DFT results

(010)-oriented ordered Hf0.5Zr0.5O2 surface [P2_1/m], 7.2 Å thin film; LAK; ionization energy: 6.33 eV
Al6PSb2As3 [Pm]; HSE06@PBE; calculated E_gap: 1.36 eV
LaCuOS [P4/nmm]; r²SCAN; lattice constant a: 3.977 Å; c-axis length: 8.527 Å [lab value: a = 4, c = 8.53 Å]
ZnHfO3 [C2/m]; PBE; volume per atom: 12.8 Å^3/atom
(001)-oriented CuTaS3 surface [Pnma], 17.5 Å thin film; HSE06; CBM depth below vacuum: 4.96 eV
ordered Sn0.25Si0.25Ge0.5 [Imm2]; PET-MAD-S 1.6 (machine-learned potential); volume per atom: 25.0 Å^3/atom
BaCdAsF [P4/nmm]; PET-MAD-S 1.6 (machine-learned potential); volume per atom: 23.5 Å^3/atom
Na3AgTa2Sb2O12 [R3]; SevenNet-0 (machine-learned potential); polycrystalline shear wave velocity: 3.380 km/s; Θ_D (elastic): 487.7 K
akimotoite (MgSiO3) [R-3]; PBE; G_Hill: 119.1 GPa; VRH-averaged elastic modulus E: 295.7 GPa; second-order elastic constant C11: 420.3 GPa; second-order elastic constant C12: 139.2 GPa; second-order elastic constant C13: 70.36 GPa; second-order elastic constant C33: 339.3 GPa [lab value: shear modulus 132 GPa (ilmenite structure, 298 K, isotropic average), C11 472 GPa (ilmenite structure, 298 K), C12 168 GPa (ilmenite structure, 298 K), C13 70 GPa (ilmenite structure, 298 K), C33 382 GPa (ilmenite, single crystal); MgSiO3 (phase not stated): Young's modulus 90 GPa (ceramic)]
cubic spinel Ge3N4, vanadium replacing Ge (4-fold site), 1 out of 12; PBEsol (remark: doubtful: it includes the strain energy of another functional's geometry); substitutional energy: -0.58 eV
B2NP [R3m], Ga replacing B (next to 1 N), 1 out of 26; PBE0; calculated widest band gap in the vicinity of the Fermi level: 1.733 eV; calculated electronic gap between occupied and empty levels: 1.733 eV
SmTe [P63/mmc], (10-10) surface, 7.6 Å film; MACE-MPA-0 (machine-learned potential); surface energy γ: 0.50 J m⁻²
BaMg2Bi2 [P-3m1], Sn substituting for Bi, 25% Sn; r²SCAN; lattice constant a: 4.833 Å; c-axis length: 8.412 Å; ⟨d⟩ from the doped site to its 4 NNs: 2.953 Å; ΔV/V (per-atom volumes): -0.420 %
Ba3In2O6 [I4/mmm], F replacing O (next to 1 In), dopant: F, 8.33%; r²SCAN; calculated electronic gap between occupied and empty levels: 0.000 eV
chalcopyrite AgGaTe2; SevenNet-l3i5+D3(BJ) (machine-learned potential); second-order elastic constant C44: 7.47 GPa; Poisson's ratio (Voigt–Reuss–Hill average): 0.407; polycrystalline P-wave velocity: 3.052 km/s; polycrystalline shear wave velocity: 1.206 km/s; Θ_D (elastic): 130.7 K [lab value: longitudinal speed of sound 2.99 km/s, Debye temperature 212 K (chalcopyrite)]
Ti2S2TeSe, sheet; LDA (remark: doubtful: the cell and its end members may not have kept one structure); mixing energy relative to isostructural TiSSe and TiSTe sheets: -14.42 meV/atom
(110)-oriented KTlI2 surface [P4/mmm], 12.2 Å thin film; PET-OMat-S (machine-learned potential); surface energy γ: 0.09 J m⁻²
CaF2-type NiSi2, Co replacing Ni, 1 out of 8; PBE; substitutional energy: -0.63 eV
wurtzite ZnSe; PBEsol; calculated minimum direct band gap: 1.449 eV [lab value: band gap 2.8 eV (wurtzite, 0 K, direct)]
(100)-oriented In2AlP2Sb surface [Imm2], 8.4 Å thin film; PBEsol+D3(BJ); calculated E_gap: 0.96 eV
LiPS3 [C2/m], (110) surface, 5.6 Å film; PBE; average nearest-neighbour interatomic distance: 2.125 Å; slab thickness between the outermost nuclei: 3.290 Å; min. internuclear distance: 1.999 Å
YCrO3 [Pnma], (001) surface, 10.4 Å film; PBEsol (remark: not the ground state); maximum site-projected spin moment: 2.236 Bohr magnetons
ZrC [P6_3/mmc], N replacing C, 1 out of 16; LDA; electronic density of states near the Fermi level (within about 0.4 eV): 0.142 states/eV per atom
In3GaAlSb5 [R3m], Hf substituting for In (site 2 of 3), 1 in 12; LDA (remark: doubtful: it includes the strain energy of another functional's geometry); substitutional energy: 1.20 eV